Calculated properties

With DFT-PBEsol, we obtain for Cs4TeSeS4 in Cm a theoretical bandgap of 1.08 eV. With r²SCAN+D3(BJ), we obtain for Bi1 Sb3 Se1 Te5 in Pm, monoclinic a ΔE_f of -0.19 eV per atom. Calculations on stannite Cu2CdSnS4 (pressurized to 1.5 GPa) with revPBE0 yield a volume per atom of 21.4 Å³ per atom. With r²SCAN+rVV10, we obtain for V in Im-3m, cubic an electronic DOS in a window of about ±0.2 eV centered on the Fermi energy of 1.675 states/eV per atom, an average band velocity magnitude at E_F of 4.146 10⁵ m/s, a ħω_p (directional average) of 8.245 eV and an orientation-averaged ρλ product of 3.531 10⁻¹⁶ Ω m². Experimentally, it has a plasma energy of 5.29 eV (from infrared Drude fit, optical). With PET-MAD-S 1.6+D3(BJ) (machine-learned potential), we obtain for ordered Hg0.75Zn0.25Se0.25Te0.75 in Pmm2, orthorhombic a ΔE_f of -0.30 eV per atom. Calculations on rhombohedral KNbO3 (biaxially strained by -2% in the (11-20) plane) with r²SCAN+D3(BJ) (remark: without LO-TO splitting) yield a highest-frequency Γ mode without LO–TO splitting of 578 cm⁻¹. In experiments on unstrained KNbO3 (R3m), the highest zone-centre phonon is 600 cm⁻¹ (A1(TO) frequency). With DFT-r2SCAN, we obtain for LaPdMnGe2 in I-4m2 (+1% biaxial strain in the (110) plane) (remark: without LO-TO splitting) a highest-frequency Γ mode without LO–TO splitting of 220 cm⁻¹. With PET-OMAD-S (machine-learned potential), we obtain for Hf4AuGeC2 in P-6m2 a C44 of 71.12 GPa, a Poisson's ratio (Voigt–Reuss–Hill average) of 0.290, a polycrystalline longitudinal elastic wave velocity v_l of 4.400 km s⁻¹, a polycrystalline shear wave velocity of 2.392 km s⁻¹ and a Θ_D (elastic) of 316.6 K. With DFT-PBEsol, we obtain for MgZnInSn intermetallic in P3m1, trigonal an electronic DOS in a window of about ±0.2 eV centered on the Fermi energy of 0.406 states/eV per atom, an average band velocity magnitude at E_F of 8.763 10⁵ m/s, a G_H of 13.73 GPa, a Young's modulus (Voigt–Reuss–Hill average) of 37.37 GPa, a C11 of 66.22 GPa and a C12 of 39.05 GPa. With DFT-PBEsol, we obtain for zincblende BeS (+1% [001] uniaxial strain) a volume per atom of 14.2 Å³ per atom. Calculations on the lead tin cadmium telluride Pb2Sn2CdTe5 in P3m1, trigonal with DFT (LDA) yield a theoretical minimum direct band gap of 0.820 eV. Calculations on Cl2 Nb1 S2 in C2/m, monoclinic (in the NbSe2Cl2 lattice) with r²SCAN+D3(BJ) (remark: without LO-TO splitting) yield a highest-frequency Γ mode without LO–TO splitting of 596 cm⁻¹. Calculations on ordered Mg2Ta0.5Nb0.5N3 in C2, monoclinic with MN15-L yield a reciprocal of the direction-averaged inverse hole effective mass of 0.597 mₑ. Calculations on Nb8Tl in Fmmm with DFT-PBEsol yield an electronic DOS in a window of about ±0.2 eV centered on the Fermi energy of 0.945 states/eV per atom, a G_H of 55.04 GPa, a Young's modulus (Voigt–Reuss–Hill average) of 149.5 GPa, a Poisson's ratio (Voigt–Reuss–Hill average) of 0.358, a polycrystalline longitudinal elastic wave velocity v_l of 5.062 km s⁻¹ and a polycrystalline shear wave velocity of 2.380 km s⁻¹. Calculations on WGe in P213 (-3% uniaxial strain along [111]) with DFT-r2SCAN (remark: without LO-TO splitting) yield a highest-frequency Γ mode without LO–TO splitting of 312 cm⁻¹. With DFT-r2SCAN, we obtain for damiaoite (PtIn2) (+3% shear, axes [110] and [001]) (remark: without LO-TO splitting) a highest-frequency Γ mode without LO–TO splitting of 140 cm⁻¹. With DFT (LDA), we obtain for CoAgCu3 intermetallic in R3m, rhombohedral a net magnetic moment μ of 0.30 μB per atom. Calculations on the titanium rhodium silicide TiRh2Si in Fmmm, orthorhombic with DFT-PBEsol (remark: doubtful: it relaxed to a cell whose proportions differ from the given one's by over 8%) yield an electronic DOS in a window of about ±0.4 eV centered on the Fermi energy of 0.546 states/eV per atom. Calculations on TaMo5 intermetallic in P4/mmm, tetragonal with DFT-r2SCAN yield a ρ_0 × λ (∥ c) of 8.113 10⁻¹⁶ Ω m². With DFT-PBEsol, we obtain for Bi1 Ga2 Sb1 Se8 in Cmmm, orthorhombic a wavenumber of the lowest-lying optical phonon at the Brillouin zone centre (negative if imaginary) of -91.33 cm⁻¹. With DFT-r2SCAN, we obtain for the lithium tantalum oxide Li3TaO4 in C2/m, monoclinic (biaxially strained by -2% in the (001) plane) a theoretical bandgap of 2.87 eV. Measurements on unstrained Li3TaO4 (alloy, Fm-3m) find a band gap of 4.65 eV. Calculations on the zirconium vanadium antimonide ZrVSb in I4/mmm, tetragonal with PET-MAD-S 1.6 (machine-learned potential) (remark: without LO-TO splitting) yield a highest-frequency Γ mode without LO–TO splitting of 263 cm⁻¹. With AM05, we obtain for the strontium ruthenium germanide SrRuGe3 in I4mm, tetragonal a volume per atom of 19.9 Å³ per atom. With SCAN, we obtain for In3 P2 Sb1 in Cm, monoclinic a theoretical bandgap of 0.00 eV. With SevenNet-l3i5 (machine-learned potential), we obtain for the tin zinc oxide Sn2ZnO3 in P2_1/m, monoclinic a ΔE_f of -1.15 eV per atom. Calculations on the indium gallium nitride In2GaN3 in I-4m2, tetragonal with DFT-HSE06 (remark: doubtful: it includes the strain energy of another functional's geometry) yield a ΔE_f of -0.08 eV per atom. With DFT-PBEsol, we obtain for C2 N3 Ta2 Ti3 in P-6m2, hexagonal an electronic DOS in a window of about ±0.2 eV centered on the Fermi energy of 0.757 states/eV per atom, a spin polarisation near the Fermi level of -1.18 %, a G_H of 129.4 GPa, a Young's modulus (Voigt–Reuss–Hill average) of 336.8 GPa, a C11 of 525.4 GPa and a C12 of 172.1 GPa. With GFN1-xTB (tight binding), we obtain for ordered GaP0.6As0.2Sb0.2 in R3m, rhombohedral a volume per atom of 24.0 Å³ per atom. Calculations on B1 Cu1 Hg2 S4 in I-4, tetragonal ([100] axis strained by +1.5%, remaining dimensions unchanged) with DFT-PBEsol (remark: without LO-TO splitting) yield a highest-frequency Γ mode without LO–TO splitting of 601 cm⁻¹. Calculations on Ge1 La1 P1 Ru2 in I4mm, tetragonal (biaxially strained by -1% in the (001) plane) with mBEEF yield a volume per atom of 17.3 Å³ per atom. With MN15, we obtain for the rubidium silver telluride RbAgTe in P6_3/mmc, hexagonal a theoretical minimum direct band gap of 2.254 eV. Calculations on the lanthanum palladium germanide La2Pd3Ge in R-3m, rhombohedral with DFT-r2SCAN yield a crystal density of 9.251 g cm⁻³, an average nearest-neighbor distance of 2.838 Å, an a-axis lattice constant of 5.692 Å, a c-axis lattice parameter of 12.85 Å and a mean bond length between the Pd site and its 12 nearest neighbours of 3.011 Å.